DFT results

Crystal & Symmetry & Method & Remark & Formation energy [eV/atom] & lab value \\
\hline
BaAu$_2$Bi$_2$ & P2$_1$/m & DFT (r2SCAN) & - & -0.6 & - \\
Pb$_7$S$_3$SeTe$_3$ & R3m & DFT (r2SCAN) & - & -0.6 & - \\
AgSb$_2$Se$_4$ & R-3m & MACE-MPA-0 (machine-learned potential) & doubtful: it includes the strain energy of another functional's geometry & -0.2 & - \\
C$_4$H$_{10}$N$_2$O$_4$ & P2$_1$/c & DFT (LDA) & doubtful: it includes the strain energy of another functional's geometry & -0.8 & formation enthalpy -528.4 kJ/mol for C2H5NO2 (298.15 K, Active Thermochemical Tables evaluation) \\
Ba$_6$MgZn$_2$In$_3$ & Immm & DFT (r2SCAN) & - & -0.3 & - \\
Pb$_4$MgS$_2$Se$_3$ & R-3m & MS-PBEl & doubtful: it includes the strain energy of another functional's geometry & -0.6 & - \\
AuI & Cmcm & PBEsol+D3(BJ) & doubtful: it relaxed to a cell whose proportions differ from the given one's by over 8% & -0.1 & AuI (P42/ncm): formation enthalpy 0 eV/atom (298 K) \\
CaO6Br2 & C2/c & TPSS & doubtful: it includes the strain energy of another functional's geometry & -0.6 & CaO6Br2 (phase not stated): formation enthalpy -163.9 kcal/mol, or -0.7897 eV/atom (298 K) \\
SrCuF$_4$ & I4$_1$/a & SevenNet-l3i5 (machine-learned potential) & - & -2.7 & - \\
Sc$_2$Ti$_2$BiSb & Cmcm & SG4 & - & -0.6 & - \\
TaNbMn & Imma & SevenNet-l3i5 (machine-learned potential) & - & 0.0 & - \\
CsCdBiBr$_6$ & P312 & WC & doubtful: it relaxed to a cell whose proportions differ from the given one's by over 8% & -1.3 & - \\